Calculated properties

When FeNi2 (No. 8) is calculated with DFT-r2SCAN, the magnetisation is 1.52 T and the spin polarisation at Fermi level is -66 %. In experiments on FeNi2 (alloy, Fm-3m), the saturation moment per atom is 1.444 μB (2 K, SQUID). We ran DFT-r2SCAN on N5PY3 (No. 140) and found that its magnetisation is 0.081 T and its spin polarisation at Fermi level is -64 %. We ran r2SCAN+rVV10 on KPuSeTe (No. 160) and found that its magnetisation is 0.44 T. When Ce2Cl7Na2 (No. 44) is calculated with r2SCAN+U, the magnetisation is 0.13 T. We ran r2SCAN+rVV10 on H2MnTe2 (No. 12) and found that its magnetisation is 0.32 T and its spin polarisation at Fermi level is 76 %. When Fe6ZnP4 (Amm2) is calculated with DFT-r2SCAN, the magnetisation is 0.53 T and the spin polarisation at Fermi level is -29 %. We ran DFT-r2SCAN on Ga2La2Si (No. 63) and found that its magnetisation is 0.048 T and its spin polarisation at Fermi level is 17 %. When O6Rh3Zn (No. 65) is calculated with DFT-r2SCAN, the magnetisation is 0.029 T and the spin polarisation at Fermi level is -51 %. When Mn8MoZr3 (No. 1) is calculated with DFT-r2SCAN, the magnetisation is 0.30 T and the spin polarisation at Fermi level is -13 %. When O5VY2 (No. 19) is calculated with r2SCAN+U, the magnetisation is 0.11 T. We ran DFT-r2SCAN on Sc3Ni2Ir (P-3m1) and found that its magnetisation is 0.017 T and its spin polarisation at Fermi level is -7 %. We ran DFT-r2SCAN on BiCsCuF6 (No. 1) and found that its magnetisation is 0.066 T. We ran DFT-r2SCAN on La3Co (Cmcm) and found that its magnetisation is 0.041 T and its spin polarisation at Fermi level is 2 %. We ran r2SCAN+U on CuNiCrO4 (Imma) and found that its magnetisation is 0.50 T and its spin polarisation at Fermi level is 100 %. When VMn3Ru4 (Pmmm) is calculated with DFT-r2SCAN, the magnetisation is 1.12 T and the spin polarisation at Fermi level is 63 %. We ran r2SCAN+rVV10 on C8H7EuO9S (No. 2) and found that its magnetisation is 0.25 T. We ran r2SCAN+rVV10 on Cr2MgTe4 (No. 227) and found that its magnetisation is 0.36 T. When CuMg6Ni5 (No. 65) is calculated with DFT-r2SCAN, the magnetisation is 0.084 T and the spin polarisation at Fermi level is -2 %. We ran r2SCAN+rVV10 on Am2I3O (No. 12) and found that its magnetisation is 0.79 T and its spin polarisation at Fermi level is 100 %. When Sc5HfAl3 (P63/mcm) is calculated with DFT-r2SCAN, the magnetisation is 0.058 T and the spin polarisation at Fermi level is 37 %. We ran r2SCAN+U+rVV10 on Br2CoCs2F2 (No. 12) and found that its magnetisation is 0.19 T. We ran DFT-r2SCAN on LaScSi (No. 139) and found that its magnetisation is 0.15 T and its spin polarisation at Fermi level is 60 %. When AlCa2O6Rh (No. 12) is calculated with DFT-r2SCAN, the magnetisation is 0.22 T and the spin polarisation at Fermi level is -99 %. We ran DFT-r2SCAN on Ba3YTi2O9 (P-3m1) and found that its magnetisation is 0.055 T and its spin polarisation at Fermi level is -99 %.